crystal & space group & lab value & method & result \\
\hline
lanthanum oxytelluride & I4/mmm, no. 139 & a = 4.123, c = 13.096 Å (diffraction) & SCAN & lattice constant a 4.121 Å; lattice constant c 13.126 Å \\
AlSc$_2$ & P6$_3$/mmc, no. 194 & a = 4.888, c = 6.166 Å (Ni2In type, powder, X-ray diffraction) & LAK & lattice constant a 4.914 Å; lattice constant c 6.203 Å \\
chalcopyrite AgFeSe2 & I-42d & - & RPBE & lattice constant a 6.012 Å; lattice constant c 11.220 Å \\
cubic spinel germanium nitride & - & a = 8.213 Å (γ, spinel) & BLYP & lattice constant a 8.413 Å \\
ZnSm$_2$BaO$_5$ & Pnma, no. 62 & a = 12.575, b = 5.804, c = 7.198 Å (diffraction, on the paper's own axes) & DFT (PBE) & lattice constant a 12.648 Å; lattice constant b 5.847 Å; lattice constant c 7.278 Å \\
Heusler AlHfPd$_2$ & Fm$\bar{3}$m, no. 225 & a = 6.373 Å (polycrystal, powder X-ray diffraction) & DFT (PBE) & lattice constant a 6.433 Å \\
tetrahedrite Cu$_{12}$Sb$_4$S$_{13}$ & - & a = 10.327 Å (tetrahedrite) & r2SCAN+D4 & lattice constant a 10.250 Å \\
Th$_2$Cu$_3$K$_3$S$_7$ & Cmcm, no. 63 & - & HSEsol & lattice constant a 4.029 Å; lattice constant b 14.058 Å; lattice constant c 24.447 Å \\
full-Heusler SnMnCo$_2$ & - & a = 6 Å (L21, 298 K) & revPBE & lattice constant a 6.027 Å \\
defect chalcopyrite mercury gallium selenide & - & a = 5.715, c = 10.78 Å (defect chalcopyrite, 298 K) & vdW-DF3-opt2 & lattice constant a 5.762 Å; lattice constant c 10.890 Å \\
Co2TiGa & Fm-3m & a = 5.85 Å (Heusler) & DFT (PBEsol) & lattice constant a 5.753 Å \\
FeBr2 & P-3m1 & a = 3.74, c = 6.171 Å (hexagonal) & BEEF-vdW & lattice constant a 3.795 Å; lattice constant c 6.580 Å \\
clausthalite (lead selenide) & - & a = 6.12 Å (cubic, 298 K) & BEEF-vdW & lattice constant a 6.279 Å \\
chalcopyrite copper iron sulfide & - & a = 5.289, c = 10.423 Å (chalcopyrite) & B3LYP & lattice constant a 5.405 Å; lattice constant c 10.632 Å \\
B2 AuY & Pm$\bar{3}$m, no. 221 & a = 3.559 Å (CsCl type, 298 K) & PBE0 & lattice constant a 3.593 Å \\
orthorhombic samarium aluminate & - & a = 5.29, b = 7.474, c = 5.291 Å (diffraction, on the paper's own axes) & RPBE & lattice constant a 5.418 Å; lattice constant b 7.608 Å; lattice constant c 5.356 Å \\
α-BeH2 & Ibam & a = 4.16, b = 9.082, c = 7.707 Å (diffraction, on the paper's own axes) & revPBE+D3 & lattice constant a 3.867 Å; lattice constant b 8.584 Å; lattice constant c 7.401 Å \\
GaYBa$_2$Te$_5$ & Cmc2$_1$, no. 36 & a = 4.441, b = 20.035, c = 14.053 Å (153 K, diffraction, on the paper's own axes) & DFT-LDA & lattice constant a 4.393 Å; lattice constant b 19.698 Å; lattice constant c 13.720 Å \\
AgNbO3 & Pbcm & a = 5.547, b = 5.604, c = 15.642 Å (polycrystal, 295 K, on the paper's own axes) & LAK & lattice constant a 5.679 Å; lattice constant b 5.751 Å; lattice constant c 15.654 Å \\
Pb$_3$B$_3$O$_{10}$N & Pnma, no. 62 & a = 10.348, b = 7.891, c = 11.212 Å (293 K, diffraction, on the paper's own axes) & BEEF-vdW & lattice constant a 10.694 Å; lattice constant b 8.223 Å; lattice constant c 11.431 Å \\
langasite-type STGS & - & a = 8.293, c = 5.078 Å (diffraction) & r2SCAN0 & lattice constant a 8.267 Å; lattice constant c 5.054 Å \\
skutterudite CoAs3 & Im-3 & a = 8.206 Å (skutterudite, 298 K) & PBE0 & lattice constant a 8.166 Å \\
monoclinic Li2ZrO3 & C2/c & a = 5.422, b = 9.022, c = 5.419 Å (neutron powder diffraction, on the paper's own axes) & HSE06 hybrid DFT & lattice constant a 5.403 Å; lattice constant b 8.990 Å; lattice constant c 5.410 Å; cell angle β 112.73 degrees \\
chalcostibite copper antimony disulfide & Pnma, no. 62 & a = 6.021, b = 3.802, c = 14.501 Å (orthorhombic chalcostibite, powder XRD, on the paper's own axes) & OFR2 & lattice constant a 6.041 Å; lattice constant b 3.772 Å; lattice constant c 14.300 Å \\
AlTa$_4$C$_3$ MAX phase & - & a = 3.08, c = 23.7 Å (MAX phase) & r2SCAN+D3 & lattice constant a 3.078 Å; lattice constant c 24.522 Å \\
ottemannite tin sesquisulfide & - & a = 8.878, b = 3.751, c = 14.02 Å (diffraction, on the paper's own axes) & rVV10 & lattice constant a 9.025 Å; lattice constant b 3.856 Å; lattice constant c 14.077 Å \\
zinc arsenide & P4$_2$/nmc, no. 137 & a = 8.32, c = 11.76 Å (Zn3P2 type) & revTPSS & lattice constant a 8.272 Å; lattice constant c 11.639 Å \\
Cd4P2I3 & Pbca & a = 12.654, b = 12.89, c = 12.725 Å (diffraction, on the paper's own axes) & LAK & lattice constant a 12.978 Å; lattice constant b 13.235 Å; lattice constant c 13.061 Å \\
orthorhombic perovskite strontium plumbate & - & a = 5.955 Å (298 K, powder XRD, on the paper's own axes) & HSE06 hybrid DFT & lattice constant a 5.978 Å; lattice constant b 8.325 Å; lattice constant c 5.852 Å \\
manganese phosphorus trisulfide & C2/m, no. 12 & a = 6.083, b = 10.534, c = 6.801 Å (powder XRD refinement, on the paper's own axes) & vdW-DF2 & lattice constant a 6.226 Å; lattice constant b 10.786 Å; lattice constant c 7.009 Å; cell angle β 107.13 degrees \\
hafnium indium carbide MAX phase & - & a = 3.309, c = 14.723 Å (powder) & revPBE & lattice constant a 3.343 Å; lattice constant c 14.970 Å \\
alunite (KAl$_3$S$_2$O$_{14}$H$_6$) & - & a = 6.982, c = 17.32 Å (alunite) & HSE06 hybrid DFT & lattice constant a 7.000 Å; lattice constant c 17.556 Å \\